EAM (force field) gives Cu5Pt4Co3 (space group P3m1, no. 156) (uniaxial strain ∥ [11-20]: -0.75%) a strain energy E_s of 0.286 meV/atom and an axial stress under uniaxial loading (tensile positive) of -0.976 GPa.
HSE06@PBE gives a 2D form of Sb2S3 (using the Sb2Se3 cell parameters) an electron affinity χ of 4.3 eV.
TM predicts that RhCoCuF6 (space group P312, no. 149) (FM configuration) has a calculated E_gap of 0.5 eV.
DFT (r2SCAN) gives V6NiBi2 (space group P-62m) a bulk modulus B of 135 GPa.
PET-OMat-S (machine-learned potential) gives Ag3CoTi4 (space group P4/mmm, no. 123) a C44 of 48.04 GPa, a Voigt-Reuss-Hill Poisson ratio ν_VRH of 0.375, a speed of sound (longitudinal, polycrystalline) of 4.553 km/s, a polycrystalline transverse sound velocity of 2.038 km/s and a Θ_D (elastic) of 270.5 K.
DFT-LDA gives monoclinic benzene (C6H6) (space group P21/c, no. 14) (remark: doubtful) a hole effective mass (harmonic mean over directions) of 2.208 m₀.
MACE-MPA-0 (machine-learned potential) gives PtPdGe (space group P63mc, no. 186) (-2.4% (0001) biaxial strain) an average volume per atom of 16 A^3/atom.
DFT (PBEsol) gives PdCs2F3Br (space group Amm2, no. 38) (remark: doubtful) a hole effective mass (harmonic mean over directions) of 3.547 m₀.
When unstrained CuScO2 (3-layer polytype, R-3m) is measured, the optical gap is 3.88 eV (powder, UV-vis absorption spectra). hybrid DFT (HSE06) predicts that hexagonal delafossite CuScO2 (+1.5% [11-20]/[1-100] shear strain) has a calculated minimum direct band gap of 3.798 eV, a strain energy E_s of 0.699 meV/atom and a shear stress τ of 1.166 GPa.
hybrid DFT (HSE06) gives NiCo2RuGe2 (space group P3m1, no. 156) (remark: doubtful) a formation energy per atom of -0.2 eV/atom.
PET-OMat-S (machine-learned potential) predicts that Zn6NiMn (space group I4/mmm, no. 139) (at p = 12 GPa) (remark: doubtful) has an average volume per atom of 12 A^3/atom.
PET-OMat-S (machine-learned potential) predicts that Ga4CoRu3La2 (space group P-4m2, no. 115) has a bulk modulus B of 98 GPa.